Formula & Symmetry & Case & experiment & Theory & Calculated band gap E_g [eV] \\
\hline
berlinite (AlPO4) & P3_121 & - & AlPO4 (phase not stated): optical gap 8.1 eV & DFT-PBE & 5.70 \\
HgCdSSe & Pmm2 & on the lattice of HgZnSSe & - & WC & 0.00 \\
Li2TaNbO6 & R3 & +1.5% uniaxial strain along [1-100] & - & HSE06@PBE & 5.40 \\
SnGeS4 & P-3m1 & in the SnGeSe4 lattice & - & HSEsol & 1.13 \\
PtAgCuNi & Pmmm & - & - & DFT-r2SCAN & 0.00 \\
cubic CaTiO3 & Pm-3m & - & CaTiO3 (orthorhombic, Pnma): band gap 3.6 eV & DFT-HSE06 & 3.28 \\
Zn3S2Se & P3m1 & (11-20) in-plane biaxial strain of +2.4%, no out-of-plane cell relaxation & - & HSE06@PBE & 2.12 \\
BaPbHf2O6 & I4mm & - & - & HSE06@PBE & 4.81 \\
InGa3O6 & Cm & -2.4% biaxial strain in the (100) plane, other dimensions held & In0.5Ga1.5O3 (alloy, monoclinic beta-Ga2O3 type (dominant), C2/m): band gap 4.55 eV (film) & HSE06@PBE & 3.29 \\
cubic perovskite PbSnO3 & - & - & PbSnO3 (Fd-3m): band gap 2.8 eV (powder, UV-vis diffuse reflectance) & TPSS & 1.44 \\
tetragonal BaTiO3 & P4mm & under biaxial strain of +0.75% in the (100) plane & unstrained BaTiO3 (tetragonal, P4mm): band gap 3.2 eV (approximate) & DFT-r2SCAN & 2.19 \\
KAgBr2 & P-3m1 & - & - & HSE03 & 3.34 \\
alpha-Ti & - & +1.5% strain applied along the [11-20] axis & unstrained Ti (P63/mmc): band gap 0 eV (a metal, no gap) & DFT-r2SCAN & 0.00 \\
Li2Ga & P-62m & - & - & rev-vdW-DF2 & 0.00 \\
PbGe5C6 & P3m1 & - & - & PBE0@PBE & 2.41 \\
AgCrS2 & R3m & +1% biaxial strain in the (0001) plane & - & PBE+U & 0.67 \\
Hf2TeSeS2 & - & sheet, +1% biaxial strain in its plane & - & HSE06@PBE & 1.56 \\
Hf4CN3 & Pm-3m & - & - & r²SCAN+rVV10 & 0.00 \\
ZrSn2N4 & Pm & - & - & DFT-HSE06 & 1.84 \\
Ir4Cd & R-3m & under biaxial strain of -1.5% in the (0001) plane & - & LAK & 0.00 \\
TbLaTe6 & - & ultrathin sheet, -0.8% in-plane biaxial strain & - & DFT-r2SCAN & 0.00 \\
Li3NbO4 & Pnma & - & - & DFT-HSE06 & 6.78 \\
Mg2CdZnO4 & P4mm & - & - & HSE06@PBE & 1.76 \\
Sn5Si6 & C2/c & - & - & DFT-PBE & 0.00 \\